Calculated properties

r²SCAN predicts that TiNiSi [F-43m, No. 216] has a computed largest energy gap near the Fermi level of 0.854 eV and a computed E_LUMO − E_HOMO of 0.854 eV. PBE gives InGa2P3 [Cm, No. 8] (-3.6% in-plane biaxial strain, (11-20)-oriented (pseudocubic {110})) a computed largest energy gap near the Fermi level of 0.784 eV and a computed E_LUMO − E_HOMO of 0.784 eV. HSEsol gives silver at the zinc position (Ag_Zn) in Mg3ZnO4 [Pm-3m, No. 221] (site fraction 1/4) a computed largest energy gap near the Fermi level of 2.707 eV and a computed E_LUMO − E_HOMO of 0.000 eV. LDA gives oxygen at the nitrogen position (O_N) (next to 3 Al and 3 Sc) in Sc3Al2N5 [R-3m, No. 166] (20% O substitution) a computed largest energy gap near the Fermi level of 0.686 eV and a computed E_LUMO − E_HOMO of 0.000 eV. HSE06@PBE gives hafnon (HfSiO4) a computed largest energy gap near the Fermi level of 7.321 eV and a computed E_LUMO − E_HOMO of 7.321 eV. In experiments on HfSiO4 (amorphous), the band gap is 6.0 eV. PBE gives a neutral chlorine-site vacancy (V_Cl) in Cs2ClBr [P4/mmm, No. 123] (biaxial ε∥ = +1.2% on (001), 32 atoms/cell) a computed largest energy gap near the Fermi level of 3.787 eV and a computed E_LUMO − E_HOMO of 0.192 eV. PBEsol predicts that a neutral aluminum-site vacancy (V_Al) in In2AlGaO6 [R3, No. 146] (40-atom supercell) has a computed largest energy gap near the Fermi level of 2.109 eV and a computed E_LUMO − E_HOMO of 0.000 eV. vdW-DF-C09 predicts that MgB2TiO6 [R-3, No. 148] has a computed largest energy gap near the Fermi level of 2.991 eV and a computed E_LUMO − E_HOMO of 2.991 eV. LDA gives Se substituting for N (site 5 of 6) in InGa3Al2N6 [P3m1] (1 in 18) a computed largest energy gap near the Fermi level of 0.310 eV and a computed E_LUMO − E_HOMO of 0.000 eV. PBE gives Ge5SiN8 [I-4, No. 82] a computed largest energy gap near the Fermi level of 2.302 eV and a computed E_LUMO − E_HOMO of 2.302 eV. HSE06@PBE gives carbon at the nitrogen position (C_N) (site 1 of 8) in GeSi5N8 [Pm, No. 6] (site fraction 1/24) a computed largest energy gap near the Fermi level of 2.662 eV, a computed E_LUMO − E_HOMO of 2.295 eV, a net μ_spin per cell of 1 Bohr magnetons and a maximum local spin moment of 0.225 Bohr magnetons. LAK gives nitrogen at the oxygen position (N_O) (6-fold site) in A-type Y2O3 [P-3m1, No. 164] (5.56% N substitution) a computed largest energy gap near the Fermi level of 2.500 eV and a computed E_LUMO − E_HOMO of 1.321 eV. In experiments on undoped Y2O3 (bixbyite, Ia-3), the band gap is 5.5 eV.